Na₂CaHfTe₄ in P2/m, under biaxial strain of +2% in the (010) plane / hybrid DFT (HSE06) / computed bandgap 0.8 eV
CaPd₄O₈ in R3̄m, using the BaPd₄O₈ cell parameters / DFT (r2SCAN) / average DOS within approximately ±0.4 eV of the Fermi level 0.702 states/eV per atom
Pb₃CdSe₄ in R3̄m / GFN1-xTB (tight binding) / mean atomic volume 26 Å3/atom
Er₃GaO in Pm3̄m / PBEsol+SOC / net spin moment 1.4 Bohr magnetons per atom
NaMgBiI₆ in P312 / AM05 (remark: doubtful: it includes the strain energy of another functional's geometry) / enthalpy of formation -1.0 eV per atom
potassium astatide (KAt) in F4̄3m / DFT (r2SCAN) / computed bandgap 3.8 eV
BaGdFe₄O₇ in I4̄ / DFT (r2SCAN) / net spin moment 1.8 Bohr magnetons per atom
Sr₂Mn₂CP₂ in C2/m / DFT (PBEsol) / mean atomic volume 17 Å3/atom
KTlO in C2/m, +1.6% uniaxial deformation along [100] / vdW-DF / orientationally averaged effective hole mass (harmonic average) 2.006 m_0 / strain energy per atom 0.506 meV per atom / uniaxial stress (tension positive) 0.386 GPa
BaNi₃ in R3̄m, under biaxial strain of +1.5% in the (0001) plane / DFT (r2SCAN) / strain component in the direction normal to (0001) -0.514 %
In₇NAs₆ in R3m, under biaxial strain of -0.8% in the (0001) plane / DFT (r2SCAN) / unit-cell edge length a 4.185 angstrom / unit cell dimension c 72.74 angstrom / mass density 5.723 g/cm^3 / average nearest-neighbor distance 2.529 angstrom / min. N–1NN distance 2.168 angstrom / longest N bond length in the first coordination shell 2.168 angstrom
InBrI₂ in P1̄, at 4 GPa / HSE06+D3 / mean atomic volume 32 Å3/atom
V₂TiS₄Se₂ in P3m1 / r²SCAN+rVV10 / computed bandgap 0.0 eV
Mg3La3Pt2Pd in P-62m, -1% biaxial strain in the (0001) plane / MS1 / average DOS within approximately ±0.2 eV of the Fermi level 0.709 states/eV per atom / strain energy per atom 1.229 meV per atom / average in-plane stress (tensile positive) -0.811 GPa
RbInI₄O₁₂ in C2, under biaxial strain of -0.5% in the (001) plane / M06-HF / computed minimum direct energy gap 11.15 eV
K₂LiScBr₆ in I4/m, (001) plane strained biaxially by +1.5%, remaining dimensions unchanged / DFT (r2SCAN) / computed bandgap 3.5 eV
WCu3 in Fm-3m / hybrid DFT (HSE06) / average DOS within approximately ±0.2 eV of the Fermi level 0.438 states/eV per atom / average Fermi velocity 4.926 10⁵ m/s
C11H15AuCl2N2O2 in P1 / DFT (PBEsol) (remark: doubtful: it includes the strain energy of another functional's geometry) / enthalpy of formation -0.3 eV per atom
RuAsSe in P2₁, under biaxial strain of +2% in the (001) plane / hybrid DFT (HSE06) / computed minimum direct energy gap 1.870 eV / strain energy per atom 14.85 meV per atom / average in-plane stress (tensile positive) 6.752 GPa
LiCrTe2 in R-3m / hybrid DFT (HSE06) / max. atomic spin moment ms 3.420 Bohr magnetons [expt.: LiCrTe2 (P-3m1): ordered moment 2.36 μB (for Cr, 4 K, neutron powder diffraction)]
C₂H₉N₁₁O₈ in C2/c, at 0.5 GPa / DFT-LDA / orientationally averaged effective hole mass (harmonic average) 5.660 m_0
RuIr₈ in I4/mmm, -1.5% uniaxial deformation along [100] / MACE-MPA-0 (machine-learned potential) / strain energy per atom 6.593 meV per atom / uniaxial stress (tension positive) -10.04 GPa
BiSb₃P₄Te₄ in P1 / r²SCAN+D3(BJ) (remark: without LO-TO splitting) / highest Γ-point phonon frequency 414 cm^-1
WGeSi₂O₈ in P3 / PET-OMAD-S (machine-learned potential) / mean atomic volume 19 Å3/atom